Simulation summary

[GGA-PBEsol] Si5C4Ge (Cm), +0.8% biaxial strain in the (001) plane: density of electronic states g(E) within roughly 0.2 eV on either side of the Fermi level = 0.102 states/eV per atom, ⟨σ_∥⟩ (tension positive) = 2.588 GPa
[PBEsol0] Cu2 Ga1 In1 O4 (P-3m1, no. 164): calculated minimum direct band gap = 3.687 eV
[CHGNet 0.3.0+D3(BJ) (machine-learned potential)] hexabromodisilane (SiBr3) (C2/m, no. 12): average volume per atom = 31.4 Å^3/atom; vs observed: volume 33.76 Å³/atom (173 K, diffraction)
[GGA-PBEsol] Al1 Ga1 O3 (R32, no. 155), (0001)-plane biaxial strain: +2%: average volume per atom = 9.4 Å^3/atom